Computed values

Formula	Space group	Case	Method	Remark	Result	experimental value
Pd$_{6}$MnMg	I4mm, No. 107	Vac$_{\mathrm{Mg}}^{×}$, 32-atom host supercell	MS0	-	density of states within about 0.4 eV of the Fermi level 0.747 states/eV per atom; spin polarisation near the Fermi level -11.16 %; largest spin moment on one atom 4.198 μB	-
PdBi$_{2}$	Pa-3, No. 205	-	MVS	-	density of states within about 0.4 eV of the Fermi level 0.425 states/eV per atom	-
RbCsC$_{2}$O$_{2}$	Cmcm, No. 63	-	MACE-MPA-0 (machine-learned potential)	-	highest zone-centre vibration of the computed cell 1952 cm⁻¹	-
Mn7VB8	C2	close pair	r²SCAN	-	density of states within about 0.4 eV of the Fermi level 0.387 states/eV per atom; spin polarisation near the Fermi level 12.73 %; net spin moment of the cell 30.02 μB; largest spin moment on one atom 2.374 μB; interaction energy of the pair (negative for attraction) -0.281 eV	-
PdAu8	I4/mmm	(110) surface, 6.1 Å film	WC	-	work function 5.00 eV	-
Sr3In4Ga2	C2/m	-	MACE-MPA-0 (machine-learned potential)	-	lowest optical phonon at the zone centre (negative if imaginary) 34.64 cm⁻¹	-
Ga7AlN5As3	Cm	-	HSE06	-	density of states within about 0.4 eV of the Fermi level 0.055 states/eV per atom	-
Cu$_{5}$Pt$_{6}$As	Immm, No. 71	Pt$_{\mathrm{Cu}}^{×}$ (site 1 of 3), 36-atom host supercell	GGA-PBEsol	-	density of states within about 0.4 eV of the Fermi level 0.514 states/eV per atom	-
PtCoIr$_{2}$(11-20) surface	R3m, No. 160	5.4 Å thick layer	HISS	doubtful	work function 4.87 eV	-
Be$_{2}$LiNaP$_{2}$	P-3m1, No. 164	-	r²SCAN	-	lattice constant a 3.650 Å; lattice constant c 8.066 Å	-
Y2Pd4Sn	R-3m	-	PET-OMat-S (machine-learned potential)	-	lowest optical phonon at the zone centre (negative if imaginary) 65.20 cm⁻¹	-
Co7Ga3	C2/m	-	r²SCAN	doubtful	shear modulus (Hill average) 89.20 GPa; Young's modulus (Hill average) 230.4 GPa; Poisson's ratio (Hill average) 0.291; longitudinal speed of sound in a polycrystal 5.822 km/s; transverse speed of sound in a polycrystal 3.160 km/s; elastic Debye temperature 464.3 K	-
Pb$_{2}$TlKBr$_{6}$	R3, No. 146	Sb$_{\mathrm{Pb}}$ (site 1 of 2), substituted fraction x = 1/6	TASK	-	theoretical widest gap near the Fermi level 2.327 eV; theoretical gap between filled and empty levels 0.000 eV	-
Sr3Sn2O7	Cmcm	-	r2SCAN+D3(BJ)	-	theoretical widest gap near the Fermi level 3.243 eV; theoretical gap between filled and empty levels 3.243 eV	-
Zr$_{3}$Hf$_{4}$N$_{8}$	C2/m, No. 12	Mo$_{\mathrm{Zr}}$ (site 2 of 2), substituted fraction x = 1/6	r²SCAN	-	density of states within about 0.4 eV of the Fermi level 0.259 states/eV per atom	-
AlWTaTi(1 1 0) surface	F-43m, No. 216	6.7 Å thick layer	r2SCAN+SOC	-	surface energy 2.45 J/m2	-
InNbTa(1 0 0) surface	I4mm, No. 107	5.2 Å thick layer	PET-OMAD-S (machine-learned potential)	-	surface energy 2.15 J/m2	-
Ga$_{6}$PAs$_{4}$Sb	Pm, No. 6	Vac$_{\mathrm{Ga}}^{×}$ (next to 2 As, 1 P and 1 Sb), 24-atom host supercell	HSE06	-	theoretical widest gap near the Fermi level 0.531 eV; theoretical gap between filled and empty levels 0.000 eV	-
LiNa$_{3}$B$_{4}$C$_{4}$	P-6m2, No. 187	-	GAM	doubtful: the gap is so narrow that the bands may be inverted	hole mass (harmonic mean over directions) 0.380 m_e	-
AgSr$_{4}$	Pm-3m, No. 221	H$_{\mathrm{i}}^{×}$, 35-atom host supercell	r²SCAN	-	largest shift of a host atom 0.247 Å	-
Ir$_{5}$Mo(1 1 0) surface	C2/m, No. 12	10.4 Å thick layer	GGA-PBEsol	-	surface energy 3.52 J/m2	-
Pt$_{8}$YSr$_{3}$	Cm, No. 8	-	GGA-PBEsol	-	density of states within about 0.4 eV of the Fermi level 0.601 states/eV per atom	-
HgCdTe$_{2}$	P2$_{1}$/c, No. 14	-	rVV10	-	mean electron mass 0.20 m_e	-
scheelite-type MoCaO$_{4}$(0 0 1) surface	-	5.7 Å thick layer	HSE06	-	theoretical band gap 5.12 eV	bulk MoCaO4 (tetragonal scheelite, I41/a): band gap 4.5 eV (single crystal, optical absorption)